Simulation summary

V2Al3 [C2/m] / r2SCAN+SOC / average DOS within approximately ±0.2 eV of the Fermi level: 0.341 states/eV per atom
BaZnTe2O7 [Ama2], -1% biaxial strain in the (001) plane / MACE-MPA-0 (machine-learned potential) / volume: 15 Å^3/atom [measured: unstrained BaZnTe2O7 (Ama2): volume = 14.12 Å³/atom (296 K, diffraction)]
SrVNO2 [Ima2] / PBEsol / volume: 11 Å^3/atom
CaCoS2O8 [C2/m] / r2SCAN+rVV10 (remark: doubtful) / reciprocal of the direction-averaged inverse hole effective mass: 8.904 m₀
InGa2P2Sb [Imm2], -1.5% uniaxial strain along [010] / HSE06 / cell parameter a: 4.093 Å / cell length b: 4.068 Å / c-axis length: 17.69 Å / ρ_calc: 4.937 g/cm3 / mean nearest-neighbour (NN) spacing: 2.468 Å / shortest Ga–X distance (X in the first shell): 2.417 Å
L21 NbRu2Al / LDA / average DOS within approximately ±0.2 eV of the Fermi level: 0.091 states/eV per atom
BiSO3F [P21/m] / SevenNet-0 (machine-learned potential) / volume: 18 Å^3/atom
K2AuBr2Cl2 [Cmmm] / r²SCAN (remark: doubtful: a missing or small moment may come from starting with too little spin, or none) / average DOS within approximately ±0.4 eV of the Fermi level: 0.327 states/eV per atom
MoPtAl2 [P4/mmm], on the lattice of MoCuAl2 / r²SCAN / mean nearest-neighbour (NN) spacing: 2.655 Å / average of the 12 shortest interatomic distances from the Pt site: 2.712 Å
MgGeP2 [I-42d] / HSE06 / computed direct gap E_g,dir: 2.125 eV [measured: MgGeP2 (sphalerite, F-43m): band gap = 2.0 eV]
NaCa2PO [P4/mmm] / PBEsol (remark: without LO-TO splitting) / highest phonon wavenumber at q = 0 (without LO–TO splitting): 492 cm-1
Ag4Pt2GaSi [P-6m2] / HSE06 / ΔE_f: -0.2 eV per atom
NaAg4Cl5 [I4/mmm] / HISS+SOC (remark: without LO-TO splitting) / highest phonon wavenumber at q = 0 (without LO–TO splitting): 199 cm-1
NiAlGe [F-43m] / PBEsol / average DOS within approximately ±0.2 eV of the Fermi level: 0.342 states/eV per atom / average Fermi velocity: 8.937 10⁵ m/s / Drude ħω_p (rms average over x, y and z): 7.215 eV / direction-averaged ρλ: 8.910 10⁻¹⁶ Ω m²
In2AlN3 [P3m1], at 10 GPa / B1WC / volume: 13 Å^3/atom
La2Al2O2Se3S [Pmc21] / r²SCAN / lowest zone-center optical phonon frequency (negative if imaginary): 62.22 cm-1
alpha-tin(II) oxide, -3% uniaxial strain along [110] / rVV10 (remark: without LO-TO splitting) / highest phonon wavenumber at q = 0 (without LO–TO splitting): 478 cm-1
Ba6In2ON [Fm-3m] / PBEsol / average DOS within approximately ±0.4 eV of the Fermi level: 0.830 states/eV per atom / isotropic shear modulus μ (Hill approximation): 17.23 GPa / isotropic Young's modulus in the Voigt–Reuss–Hill (VRH) scheme: 44.50 GPa / largest normal-mode wavenumber at the simulation cell's Brillouin-zone center: 288.0 cm-1 / ν_VRH: 0.291 / longitudinal acoustic velocity (polycrystalline average): 3.248 km s⁻¹
ZrRh2Li [P4/mmm] / r²SCAN / ΔE_f: -0.6 eV per atom
CdPbSnSe2Te [Imm2] / PBEsol (remark: doubtful: it relaxed to a cell whose proportions differ from the given one's by over 8%) / average DOS within approximately ±0.4 eV of the Fermi level: 0.139 states/eV per atom / largest normal-mode wavenumber at the simulation cell's Brillouin-zone center: 141.8 cm-1 / excess enthalpy over a mechanical mixture of Immm Pb2SnSe2Te and Immm Cd2SnSe2Te: 11.60 meV atom⁻¹
HgSe [P3221], -1.5% uniaxial strain along [1-100] / PBEsol / lowest zone-center optical phonon frequency (negative if imaginary): 26.63 cm-1
In3AlSb4 [Pmm2] / PET-OMat-S (machine-learned potential) / volume: 35 Å^3/atom
LuInTe2 [R3m] / PET-OMAD-S (machine-learned potential) / volume: 31 Å^3/atom
KGaGeS4 [I-4], on the lattice of KGaSnS4 / HSE06 / computed direct gap E_g,dir: 3.691 eV
indium gallium zinc oxide (InGaZnO4) [R3m] / PBEsol / volume: 12 Å^3/atom
La2TiNbGe2 [P-4m2], +1% biaxial strain in the (001) plane / r²SCAN / out-of-plane strain normal to (001): -1.076 %
Zr2ZnC [P63/mmc] / optB86b-vdW / average DOS within approximately ±0.2 eV of the Fermi level: 0.790 states/eV per atom
Nb5Ge [Cmmm] / SCAN+rVV10 (remark: doubtful: it includes the strain energy of another functional's geometry) / ΔE_f: -0.2 eV per atom
In4AsP3 [Cm], on the lattice of In4SbP3 / TASK / computed direct gap E_g,dir: 1.094 eV
Pt4Sn3SiS4 [P1] / PBEsol / volume: 18 Å^3/atom
orthorhombic osmium diboride, -2% biaxial strain in the (001) plane / TPSS / average DOS within approximately ±0.2 eV of the Fermi level: 0.195 states/eV per atom / ΔE vs. the undeformed cell: 17.05 meV atom⁻¹ / average in-plane stress (tensile positive): -15.39 GPa
LaCuIn3 [Fmm2] / HSE06 / computed E_g: 0.0 eV